Simulation summary

With DFT-HSE06, we obtain for Ba2ZnP2 (Ibam) a calculated bandgap of 1.2 eV. With PBE0, we obtain for Li2CO3 (P6_1, #169) a calculated bandgap of 8.1 eV. In experiments on Li2CO3 (C2/c), the optical gap is 7.5 eV (roughly, between 7.1 and 7.6 eV by the onset's assumed shape, at 295 K, by reflection electron energy loss spectroscopy). With DFT-HSE06, we obtain for GdU2O5F (Imm2) a calculated bandgap of 2.6 eV. With DD-r²SCANH with spin-orbit coupling, we obtain for Y4CO2Se2 (R-3m, #166) a calculated bandgap of 1.4 eV. Calculations on RbYSe2 (P63/mmc) with DFT-HSE06 yield a calculated bandgap of 2.9 eV. Calculations on AcLaSe2I2 (R-3m, #166) with HSEsol yield a calculated bandgap of 3.5 eV. Calculations on MgMn(CO3)2 (R32) with r²SCAN+U yield a calculated bandgap of 4.4 eV. With HSEsol, we obtain for BiNaCs2O3 (R3m, #160) a calculated bandgap of 3.7 eV. With DFT-r2SCAN, we obtain for TlAuAc2 (Fm-3m, #225) (no spin) a calculated bandgap of 0.0 eV. Calculations on Al2Cs2Sb2O7 (P-3m1, #164) with DFT-HSE06 yield a calculated bandgap of 4.6 eV. Calculations on cubic perovskite PbGeO3 with DFT-HSE06 yield a calculated bandgap of 0.8 eV. As measured, PbGeO3 (phase not stated) has an optical gap of 3.94 eV (powder, nanostructure, flower-like microstructures of nanorods 100-300 nm wide, optical absorption edge). Calculations on AlMn3 (P2_1, #4) with DFT-r2SCAN yield a calculated bandgap of 0.0 eV. Calculations on InYSe2 (R-3m, #166) with DFT-HSE06 yield a calculated bandgap of 1.2 eV. Calculations on BiBr3 (P6_3/mmc, #194) with DFT-HSE06 yield a calculated bandgap of 3.6 eV. Calculations on HgCu2SiS4 (I-42m, #121) with HSEsol yield a calculated bandgap of 1.7 eV. Calculations on Sn2Cu2MnTi (P3m1, #156) with DFT-r2SCAN yield a calculated bandgap of 0.0 eV. With DFT-HSE06, we obtain for ZnKSb (P6_3/mmc, #194) a calculated bandgap of 1.4 eV. Calculations on PbCsCl3 (Cmcm, #63) with DFT-HSE06 yield a calculated bandgap of 4.0 eV. With r²SCAN+rVV10, we obtain for AcAsSe (P21/m) a calculated bandgap of 0.5 eV. Calculations on Cu2CaO4 (I4_1/a, #88) with DFT-PBE yield a calculated bandgap of 0.6 eV. Calculations on Ga2BaO4 (I-4, #82) with DFT-HSE06 yield a calculated bandgap of 5.0 eV. Calculations on Mo2KCl4F3 (C2, #5) with DFT-HSE06 yield a calculated bandgap of 3.7 eV. Calculations on TlMgY (P-62m, #189) with DFT-PBE yield a calculated bandgap of 0.0 eV. Calculations on wolframite-type TaScO4 with DFT-r2SCAN yield a calculated bandgap of 4.7 eV. Calculations on Ag2CsPO4 (I-42m, #121) with DFT-HSE06 yield a calculated bandgap of 3.0 eV. Calculations on La2YO4F (R-3m) with DFT-HSE06 yield a calculated bandgap of 5.2 eV. Calculations on chalcopyrite AlGaAs2 with DFT-HSE06 yield a calculated bandgap of 2.1 eV. With DFT-HSE06, we obtain for vacancy-ordered double perovskite Rb2TeBr6 (Fm-3m, #225) a calculated bandgap of 2.5 eV. Experiment gives it an optical gap of 2.07 eV (powder, UV-visible absorption edge). With DFT-r2SCAN, we obtain for FeNbO4 (I41md) a calculated bandgap of 1.6 eV. When FeNbO4 (phase not stated) is measured, the optical gap is 2.05 eV (indirect, photoelectrolysis quantum efficiency). Calculations on CuNi3FeLa (P-6m2, #187) with DFT-r2SCAN yield a calculated bandgap of 0.0 eV. With GW (G0W0@HSE06), we obtain for CdGa4Sb4Te (Imm2) (start: HSE06) a calculated bandgap of 1.0 eV. When CdGa4Sb4Te (alloy, F-43m) is measured, the band gap is 0.8 eV (300 K, handbook value). Calculations on Sn5Sb2Te8 (P-3m1, #164) (start: r²SCAN) with GW (G0W0@r²SCAN) yield a calculated bandgap of 0.3 eV.